First-principles data

Ca3 O6 Ru1 (R-3, #148) was studied in r2SCAN, where its formation energy equals -2.41 eV per atom.
Within r2SCAN, the (100) Pt2 Ti3 Zn1 surface (Pmma, #51) is found to have a surface energy of 1.88 J/m².
Cu2AlBS4 (I-4) was studied in r2SCAN, where its volume equals 16.1 Å³ per atom.
antiperovskite Sr3SbN (Pm-3m, #221) (gap: G0W0, wavelength: 193, thickness: 500) was studied in r2SCAN with independent particles and G0W0's gap, where absorption reaches 1 per μm, where its photon energy at which absorption reaches 1 per μm equals 1.22 eV.
Pd8Sn2Ge (P4/mmm) was studied in Ziman's formula (on r2SCAN's electron-phonon coupling, with PBEsol's spin-orbit correction), where its rise of the phonon-limited resistivity with temperature at 300 K in r2SCAN, with any correction for spin-orbit coupling equals 0.349 % per K.
Within G0W0 with spin-orbit coupling, beta-GaAlO3 is found to have a calculated band gap of 6.21 eV. When GaAlO3 (alloy, R-3c) is measured, the band gap is 6.45 eV (film, XPS energy-loss onset).
PbTiO3 (P4mm) (temperature: 300) was studied in Boltzmann equation in PET-OMat, on a structure that the potential relaxed and DFT didn't, where its mean lattice thermal conductivity at 300 K by the Boltzmann equation in a learned potential equals 4.18 W/(m K), its lattice thermal conductivity in its best direction at 300 K by the Boltzmann equation in a learned potential equals 5.18 W/(m K), its lattice thermal conductivity in its worst direction at 300 K by the Boltzmann equation in a learned potential equals 2.19 W/(m K), its ratio of the best direction's lattice thermal conductivity to the worst's at 300 K by the Boltzmann equation in a learned potential equals 2.36, its mean lattice thermal conductivity with one isotope of each element at 300 K by the Boltzmann equation in a learned potential equals 4.19 W/(m K) and its mean width of the phonons, as a share of their frequency, at 300 K by the Boltzmann equation in a learned potential equals 4.87 %. Experimentally, PbTiO3 (P4mm) has a thermal conductivity of 2 W/(m K) (single crystal).
Within Boltzmann equation in r2SCAN, Dy3 Ga1 O6 (Cmc2_1, #36) is found to have a share of the lattice thermal conductivity that is tunnelling between modes at 300 K by the Boltzmann equation in r2SCAN of 5.73 %, a ratio of the best direction's lattice thermal conductivity to the worst's at 300 K by the Boltzmann equation in r2SCAN of 1.49, a lattice thermal conductivity in r2SCAN at 300 K in the worst direction of 4.88 W/(m K), a mean width of the phonons, as a share of their frequency, at 300 K by the Boltzmann equation in r2SCAN of 1.83 % and a mean lattice thermal conductivity at 300 K by the Boltzmann equation in r2SCAN of 5.93 W/(m K).
Cu2NiTeO6 (Ibca) was studied in HSE06, where its frequency of the strongest infrared line in HSE06 equals 488 cm⁻¹, its strength of the strongest infrared line in HSE06 equals 633 km/mol per formula unit, its strength per volume of all the infrared lines in HSE06 equals 53.78 km/mol per Å³, its share of the strongest infrared line in the strength of all, in HSE06 equals 11 % and its highest vibration at Γ, without the longitudinal shift, in HSE06 equals 772 cm⁻¹.
Within r2SCAN, Ca5Sn3H (I4/mcm) is found to have a root-mean-square Fermi velocity of 2.00 10⁵ m/s, a plasma frequency along a of 1.29 eV, a plasma frequency along b of 1.29 eV and a plasma frequency along c of 2.06 eV.
The (11-20) surface of FeZrSbO6 (P312) was studied in r2SCAN, where its surface energy equals 1.32 J/m².
Within Boltzmann equation in r2SCAN, with Co's mass set to 192.2, Ba3 C3 Co1 N3 (P6_3/m, #176) (temperature: 300, mass of: Co, mass: 192.2) is found to have a share of the lattice thermal conductivity that is tunnelling between modes at 300 K by the Boltzmann equation in r2SCAN, with one element's mass changed of 4.72 %, a share of the heat-carrying phonons' scattering that is by four-phonon collisions at 300 K by the Boltzmann equation in r2SCAN, with one element's mass changed of 19.9 %, a free path beyond which half of the heat is carried at 300 K by the Boltzmann equation in r2SCAN, with one element's mass changed of 50.1 nm, a lattice thermal conductivity along a at 300 K by the Boltzmann equation in r2SCAN, with one element's mass changed of 2.42 W/(m K), a lattice thermal conductivity along b at 300 K by the Boltzmann equation in r2SCAN, with one element's mass changed of 2.42 W/(m K) and a lattice thermal conductivity along c at 300 K by the Boltzmann equation in r2SCAN, with one element's mass changed of 4.08 W/(m K).